Zn2InAl3O8 (space group R-3m) was studied in GGA-PBE, where its calculated VBM–CBM gap equals 2.9 eV. Within WC, PtPdSi (space group F-43m) is found to have a density of states within about 0.2 eV of the Fermi energy of 0.476 states/eV per atom and a ⟨vF⟩ of 6.284 10⁵ m/s. lead zirconate titanate 50/50 (space group P4/mmm) (in the Ba2ZrTiO6 lattice) was studied in GGA-PBEsol, where its min. optical phonon freq. at Γ (imag. as negative) equals -239.8 cm^-1. barium titanium oxide (space group I4/m) (biaxially strained by +2% in the (001) plane) was studied in AM05 (remark: doubtful), where its hole conductivity effective mass (directional harmonic mean) equals 2.420 m_e. Within r²SCAN, PtCu4 (space group R-3m) (biaxially strained by +1% in the (0001) plane) is found to have a volume of 13 Å3/atom. Within SevenNet-0 (machine-learned potential), a sheet of MoTe4Br (+2% uniaxial strain in its plane, at right angles to a shortest lattice vector) (remark: without LO-TO splitting) is found to have a highest-frequency Γ mode without LO–TO splitting of 204 cm^-1. Within r²SCAN, SrPd2As2 (space group I4/mmm) is found to have an E_f of -0.8 eV atom⁻¹. Within GGA-PBEsol, monoclinic hafnium dioxide (space group P21/c) is found to have a calculated min. direct gap of 4.040 eV. In the lab, it shows a smallest direct gap of 5.61 eV (monoclinic, powder, 300 K, diffuse reflectance). Within SCAN, a freestanding sheet of PbBi2Se4 (εyy = +3%, other strain components zero, y in-plane and ⊥ shortest lattice vector) is found to have a hole conductivity effective mass (directional harmonic mean) of 0.773 m_e, a strain energy per atom of 5.136 meV/atom and a 2D uniaxial stress σ (positive in tension) of 2.556 N/m. Within GGA-PBEsol, ScInN2 (space group P4/mmm) (remark: doubtful) is found to have a static dielectric constant ε0 of 61. Within PBEsol+D3, 4H-carborundum (remark: doubtful: it includes the strain energy of another functional's geometry) is found to have a relative energy vs. the P3m1 polymorph of -0.12 meV/atom. Ta8Nb2C5 (space group C2/m) was studied in PET-OMat-S (machine-learned potential), where its E_f equals -0.6 eV atom⁻¹. Hg3S2Te (space group P3m1) (on the lattice of Cd3S2Te) was studied in GGA-PBE (remark: without LO-TO splitting), where its highest-frequency Γ mode without LO–TO splitting equals 260 cm^-1. Within PBE+D4, Ba2H3NO6 (space group P-62m) (-1% uniaxial strain along [0001]) is found to have a volume of 14 Å3/atom. Measurements on unstrained Ba2H3NO6 (P-62m) find a volume of 13.09 Å³/atom (150 K, diffraction). Within GGA-PBE, BaNi2GeSn (space group I4mm) is found to have an E_f of -0.4 eV atom⁻¹. Li2TaNbO6 (space group R3) (biaxially strained by -2.4% in the (0001) plane) was studied in PET-OMAD-S (machine-learned potential), where its strain energy per atom equals 8.541 meV/atom and its mean biaxial stress (tension positive) equals -5.480 GPa.